Calculated properties

Compound	Symmetry	System	Functional	Remark	Result	observed
bcc tantalum	-	pressure: 4 GPa	PBEsol+SOC	-	electronic DOS in a window of about ±0.2 eV centered on the Fermi energy 1.349 states/eV per atom; average Fermi velocity 6.046 10⁵ m/s	-
WMo	Cmmm	+1.5% biaxial strain in the (010) plane	LDA	-	electronic DOS in a window of about ±0.2 eV centered on the Fermi energy 0.547 states/eV per atom; average Fermi velocity 8.080 10⁵ m/s; average in-plane stress (σxx + σyy)/2 (tensile > 0) 7.466 GPa	-
cubic nickel oxide	-	ε_biax = -2% in the (110) plane	GGA-PBE	-	electronic DOS in a window of about ±0.2 eV centered on the Fermi energy 0.586 states/eV per atom; average Fermi velocity 3.029 10⁵ m/s; spin polarization near the Fermi level 4.38 %; maximum atom-resolved spin moment 1.416 Bohr magnetons; strain energy Es 5.257 meV atom⁻¹; average in-plane stress (σxx + σyy)/2 (tensile > 0) -4.595 GPa	unstrained NiO (rocksalt (cubic), antiferromagnetic, Fm-3m): ordered moment = 1.77 μB (for Ni)
ZrTiGe2	#166	ε_[0001] = +0.8%, uniaxial	GGA-PBE	-	electronic DOS in a window of about ±0.2 eV centered on the Fermi energy 0.280 states/eV per atom; strain energy Es 0.142 meV atom⁻¹; uniaxial normal stress (compression negative) 0.321 GPa	-
SnCu	#123	-	WC	-	electronic DOS in a window of about ±0.2 eV centered on the Fermi energy 0.397 states/eV per atom; average Fermi velocity 11.94 10⁵ m/s	-
Sc2V2GeSi	P4mm	-2% uniaxial strain along [100]	GGA-PBEsol	-	electronic DOS in a window of about ±0.2 eV centered on the Fermi energy 0.993 states/eV per atom; spin polarization near the Fermi level 1.53 %; maximum atom-resolved spin moment 0.137 Bohr magnetons	-
awaruite (Ni3Fe)	-	ε_biax = -1% in the (001) plane	GGA-PBE	-	electronic DOS in a window of about ±0.2 eV centered on the Fermi energy 0.731 states/eV per atom; spin polarization near the Fermi level -58.37 %; maximum atom-resolved spin moment 2.925 Bohr magnetons; strain energy Es 1.988 meV atom⁻¹; average in-plane stress (σxx + σyy)/2 (tensile > 0) -2.680 GPa	unstrained Ni3Fe (Cu3Au type, Pm-3m): ordered moment = 2.99 μB (for Fe, ordered state)
Cs	Im-3m	-2.4% uniaxial strain along [001]	optB88-vdW	-	electronic DOS in a window of about ±0.2 eV centered on the Fermi energy 1.306 states/eV per atom; average Fermi velocity 5.448 10⁵ m/s	-
rocksalt indium antimonide	#225	uniaxially strained by +1% along [111], zero transverse strain	PW91	doubtful: the k-mesh, or the interpolation on it, may be too coarse	electronic DOS in a window of about ±0.2 eV centered on the Fermi energy 0.629 states/eV per atom; average Fermi velocity 9.869 10⁵ m/s	-
Re3Co3Pt2	#187	strained +2.25% in shear between [11-20] and [0001]	LDA	-	electronic DOS in a window of about ±0.2 eV centered on the Fermi energy 1.044 states/eV per atom; spin polarization near the Fermi level -23.18 %; maximum atom-resolved spin moment 0.697 Bohr magnetons	-
MoFe2B4	#71	biaxially strained by +2.25% in the (100) plane, cell otherwise fixed	GGA-PBE	-	electronic DOS in a window of about ±0.2 eV centered on the Fermi energy 0.538 states/eV per atom; spin polarization near the Fermi level -60.36 %; maximum atom-resolved spin moment 0.804 Bohr magnetons; average in-plane stress (σxx + σyy)/2 (tensile > 0) 14.78 GPa	-
AuInAl	#216	-	AM05	-	electronic DOS in a window of about ±0.2 eV centered on the Fermi energy 0.306 states/eV per atom; average Fermi velocity 11.78 10⁵ m/s	-
CaAl2	#139	at the lattice parameters of CaCd2	MS2	doubtful	electronic DOS in a window of about ±0.2 eV centered on the Fermi energy 0.428 states/eV per atom	-
hcp Al	P63/mmc	at 4.5 GPa	LDA (VWN)	-	electronic DOS in a window of about ±0.2 eV centered on the Fermi energy 0.407 states/eV per atom; average Fermi velocity 14.54 10⁵ m/s	-
rhombohedral Bi	R-3m	+3% uniaxial strain along [1-100]	GGA-PBEsol	doubtful: the cells may differ in a second way, such as a distortion that only some of them made, so their differences needn't come from the stated change	electronic DOS in a window of about ±0.2 eV centered on the Fermi energy 0.071 states/eV per atom; strain energy Es 0.713 meV atom⁻¹; uniaxial normal stress (compression negative) -0.423 GPa	-
ZrSnSe4	-	atomically thin sheet	GGA-PBEsol	-	electronic DOS in a window of about ±0.2 eV centered on the Fermi energy 0.215 states/eV per atom	-
Nb2CN	#166	-	GGA-PBE	-	electronic DOS in a window of about ±0.2 eV centered on the Fermi energy 0.311 states/eV per atom; average Fermi velocity 7.211 10⁵ m/s	-
TiSnSe4	#164	-	vdW-DF-C09	doubtful	electronic DOS in a window of about ±0.2 eV centered on the Fermi energy 0.158 states/eV per atom	-
Ti2Sn	#194	ε_biax = +0.5% in the (0001) plane	GGA-PBEsol	doubtful	electronic DOS in a window of about ±0.2 eV centered on the Fermi energy 0.625 states/eV per atom	-
MnFeNi	#107	ε_[001] = +1.5%, uniaxial	GGA-PBEsol	not the ground state	electronic DOS in a window of about ±0.2 eV centered on the Fermi energy 1.424 states/eV per atom; average Fermi velocity 2.212 10⁵ m/s; spin polarization near the Fermi level 46.63 %; maximum atom-resolved spin moment 2.275 Bohr magnetons	-
LaFe2	#227	ferromagnetic configuration	LDA	-	electronic DOS in a window of about ±0.2 eV centered on the Fermi energy 1.182 states/eV per atom; spin polarization near the Fermi level -40.41 %; maximum atom-resolved spin moment 1.713 Bohr magnetons	-
1T-titanium diselenide	-	-	PBE+D3(BJ)	-	electronic DOS in a window of about ±0.2 eV centered on the Fermi energy 0.313 states/eV per atom; average Fermi velocity 4.182 10⁵ m/s	-
NiCu7	#12	ε_biax = +1.2% in the (001) plane	GGA-PBE	-	electronic DOS in a window of about ±0.2 eV centered on the Fermi energy 0.382 states/eV per atom	-
RuNiGe	#194	-	rev-vdW-DF2	-	electronic DOS in a window of about ±0.2 eV centered on the Fermi energy 0.821 states/eV per atom	-